Computed values

compound, symmetry, system, experimental value, theory, remark, result
CuAu-ordered Ga2SbAs, P-4m2, +1.12% shear strain between [110] and [001], -, DFT (PBE), without LO-TO splitting, ω_max(Γ) 225 1/cm
VSSe, P-6m2, lattice parameters set to NbSSe values, -, PBE+D3(BJ), -, net spin moment 0.26 μB per atom
LaTeCl, P4/nmm, -, -, AM05, -, conduction-band effective mass 0.40 m_e
In2O3, P-421c, -, In2O3 (R-3c): volume 12.61 Å³/atom (diffraction), DFT (PBEsol), -, atomic volume 15.3 Å^3/atom
AlB7N8, Pmm2, -, -, PBE+D3(BJ), -, atomic volume 9.6 Å^3/atom
SiO2, Ima2, +1% biaxial strain parallel to (001), "unstrained SiO2 (P3221): volume 12.56 Å³/atom (298 K, diffraction)", non-SCC DFTB (tight binding), -, atomic volume 17.1 Å^3/atom
HfTiGe2Si2, C2, -, -, PET-OMAD-S (machine-learned potential), without LO-TO splitting, ω_max(Γ) 357 1/cm
Al4P3Sb, R3m, -1% uniaxial strain along [0001], -, DFT (r2SCAN), -, calculated Eg 0.41 eV
TiHfSn2O6, Fm-3m, -, -, DFT-LDA, -, conduction-band effective mass 0.24 m_e
Mo3WTe8, Imm2, "(010) in-plane biaxial strain of +2%, no out-of-plane cell relaxation", -, rev-vdW-DF2, -, conduction-band effective mass 0.78 m_e
Sn3CdO4, P4mm, -, -, PBE+D3(BJ), -, atomic volume 17.6 Å^3/atom
GeSb2S4, R3m, +4.5% axial strain along [11-20] at fixed cross-section, -, rev-vdW-DF2, -, avg. NN distance rNN 2.649 Å; shortest bond length from S to its first coordination sphere 2.500 Å; distance from sulfur to the furthest atom in its first coordination sphere 2.943 Å
AgNO2, Imm2, -, formation enthalpy -10.77 kcal/mol (298 K), PBEsol+D3, -, formation energy from the elements -0.29 eV/atom
B1 LaP, -, -, volume 27.18 Å³/atom (diffraction), DFT (PBEsol), -, atomic volume 26.7 Å^3/atom
Fe2BiLaO6, R3, FM spin arrangement, -, DFT (r2SCAN), -, atomic volume 12.4 Å^3/atom
AlIn5SbAs5, Pm, -, -, DFT (r2SCAN), -, calculated minimum direct band gap 0.250 eV
Pb2ScPSe6, Fm-3m, -, -, PET-MAD-S 1.6 (machine-learned potential), -, formation energy from the elements -0.33 eV/atom
LiNaB2O4, I-4, -3.6% strain applied along the [110] axis, -, DFT (PBE), -, conduction-band effective mass 0.65 m_e
perovskite-type Rh3YB, -, -, -, DFT (r2SCAN), -, density of states within about 0.2 eV of the Fermi energy 0.676 states/eV per atom
Ca3GeO, Pm-3m, lattice parameters set to Ca3PbO values, -, revPBE+D3(BJ), -, frequency of the lowest Γ-point optical mode (negative values denote imaginary frequencies) 92.48 1/cm
wurtzite BeTe, P63mc, -, "BeTe (F-43m): electronic permittivity 6.9, refractive index 2.65 (at 589 nm)", DFT (PBEsol), -, frequency of the lowest Γ-point optical mode (negative values denote imaginary frequencies) 65.63 1/cm; ε∞ (isotropic average) 7.493; directionally averaged long-wavelength refractive index 2.737; signed birefringence (nε − nω) 0.040
AuIn2Sb, F-43m, lattice parameters set to Li2AuSb values, -, DFT (PBE), -, calculated Eg 0.00 eV
SnSi4C5, I-4m2, "(001) in-plane biaxial strain of +1.5%, no out-of-plane cell relaxation", -, DFT (PBE), doubtful, ε∞ (isotropic average) 7.723; directionally averaged long-wavelength refractive index 2.779
monoclinic AlNbO4, C2/m, -3% biaxial strain in the (001) plane, -, DFT (PBE), -, elastic strain energy 26.05 meV/atom; mean biaxial stress (tension positive) -11.91 GPa
GaLiAsCl, I212121, pressure: 1.5 GPa, -, PET-MAD-S 1.6 (machine-learned potential), -, atomic volume 21.7 Å^3/atom
VMoNb2O8, Pm, -1% strain applied along the [100] axis, -, BLYP, -, density of states within about 0.4 eV of the Fermi energy 0.526 states/eV per atom; spin polarization near EF 18.78 %; largest local magnetic moment (spin contribution) 1.128 μ_B
IrTe2, Pa-3, +3% axial strain along [111] at fixed cross-section, -, DFT (PBE), -, avg. NN distance rNN 2.712 Å; shortest bond length from Ir to its first coordination sphere 2.702 Å; distance from iridium to the furthest atom in its first coordination sphere 2.753 Å
fluorite-type SrCl2, Fm-3m, -, "bulk modulus 32.83 GPa (fluorite, 300 K, isothermal, from single-crystal constants, pulse ultrasonic elastic constants)", DFT (PBEsol), -, K0 39 GPa
Al4SeS3, P-3m1, P-3m1 order with 0% unlike pairs, -, MACE-MPA-0 (machine-learned potential), doubtful: it includes the strain energy of another functional's geometry, energy relative to the P3m1 ordering -2.545 meV/atom
ZrWSe4, Pc, -, -, DFT (r2SCAN), -, formation energy from the elements -0.68 eV/atom
α-Ti, P63/mmc, -, "a = 2.95, c = 4.683 Å (293 K), density 4.55 g/cm³ (given as specific gravity)", DFT (PBEsol), -, a 2.897 Å; unit cell dimension c 4.577 Å; crystallographic density Dx 4.779 g/cm³; avg. NN distance rNN 2.835 Å; shortest bond length from Ti to its first coordination sphere 2.835 Å; distance from titanium to the furthest atom in its first coordination sphere 2.897 Å
SnSi5, I-4m2, lattice parameters set to GeSi5 values, -, PET-OMat-S (machine-learned potential), -, elastic stiffness constant C44 56.14 GPa